{"compound": "La3RhSe2", "system": "(001) film, about 9 Å thick (on the ordered crystal's own axes), with Te for the outermost Se", "method": "WC", "calculated energy gap [eV]": 0.00}
{"compound": "NbTi4N4", "space_group": "I4/m", "method": "r2SCAN+rVV10", "calculated energy gap [eV]": 0.00}
{"compound": "In8Mg", "space_group": "I4/mmm", "system": "(001)-oriented surface, 9.8 Å thin film", "method": "HSE06", "calculated energy gap [eV]": 0.00}
{"compound": "ordered Mg0.5Zn0.5Se", "space_group": "Pna2_1", "method": "optB88-vdW", "calculated energy gap [eV]": 2.14}
{"compound": "Al7Ga2W2", "space_group": "C2/m", "method": "HSE06", "calculated energy gap [eV]": 0.00}
{"compound": "MgKSbCl6", "space_group": "P312", "method": "r2SCAN+D3(BJ)", "calculated energy gap [eV]": 3.73}
{"compound": "ScLa3O6", "space_group": "Amm2", "system": "(010)-oriented surface, 9.3 Å thin film", "method": "HSE12s+SOC", "calculated energy gap [eV]": 3.89}
{"compound": "Al3Cu4W", "system": "film with its surfaces parallel to the (110) planes, approximately 8 Å thick, with Ir on the outermost Al sites", "method": "BEEF-vdW", "calculated energy gap [eV]": 0.00}
{"compound": "yttrium orthovanadate (YVO4)", "space_group": "I4_1/amd", "measured": "band gap 3.7 eV (host lattice of activated phosphor)", "method": "WC", "calculated energy gap [eV]": 2.91}
{"compound": "AgCs5O2Te", "space_group": "P4/mmm", "method": "HSE06", "calculated energy gap [eV]": 2.21}
{"compound": "TlSe-type In0.5Ga0.5Se", "system": "(100)-oriented surface, 12.2 Å thin film", "method": "PBEsol+D3", "calculated energy gap [eV]": 0.00}
{"compound": "Ag5Pt7", "space_group": "P2/m", "system": "(100)-oriented surface, 5.9 Å thin film", "method": "HSE06", "calculated energy gap [eV]": 0.00}
{"compound": "PbZrO3", "space_group": "P21/c", "method": "PBEsol", "calculated energy gap [eV]": 2.89}
{"compound": "Sn2NiBa", "space_group": "R-3m", "system": "(11-20)-oriented surface, 8.7 Å thin film", "method": "HSE06", "calculated energy gap [eV]": 0.00}
{"compound": "TiAl", "space_group": "Pmma", "system": "(010) surface, 13.5 Å film", "measured": "bulk TiAl (P4/mmm): band gap 0 eV (metallic, no gap)", "method": "HSE06", "calculated energy gap [eV]": 0.00}
{"compound": "La3Pt3P2", "system": "(001) film, about 8 Å thick (on the ordered crystal's own axes), with Pd for the outermost Pt", "method": "HSE06", "calculated energy gap [eV]": 0.00}
{"compound": "MoTaSe4", "space_group": "Cm", "system": "two-dimensional crystal, layer number N = 1", "method": "r2SCAN+SOC", "calculated energy gap [eV]": 0.21}
{"compound": "Au5Ta", "space_group": "C2/m", "system": "(110)-oriented surface, 5.6 Å thin film", "method": "HSE06", "calculated energy gap [eV]": 0.00}
{"compound": "NbNaK2Se4", "space_group": "I-42m", "system": "(100)-oriented surface, 15.9 Å thin film", "method": "HISS", "remark": "doubtful: the cells may differ in a second way, such as a distortion that only some of them made, so their differences needn't come from the stated change", "calculated energy gap [eV]": 2.81}
{"compound": "Al2GdSi2", "space_group": "P-3m1", "system": "(11-20)-oriented surface, 4.2 Å thin film", "method": "HSE06", "calculated energy gap [eV]": 0.00}
{"compound": "BiSn2CaSb", "space_group": "P2_1/m", "method": "PBEsol", "calculated energy gap [eV]": 0.00}
{"compound": "RuCu5", "space_group": "Pm", "method": "HSE06", "calculated energy gap [eV]": 0.00}
{"compound": "YGeS", "space_group": "P4/nmm", "system": "(101)-oriented surface, 13.7 Å thin film", "method": "PBEsol", "calculated energy gap [eV]": 0.00}
{"compound": "PtU", "space_group": "R-3m", "system": "(11-20)-oriented surface, 5.7 Å thin film", "measured": "bulk PtU (phase not stated): band gap 0 eV (a metal, no gap)", "method": "PBEsol+SOC", "calculated energy gap [eV]": 0.00}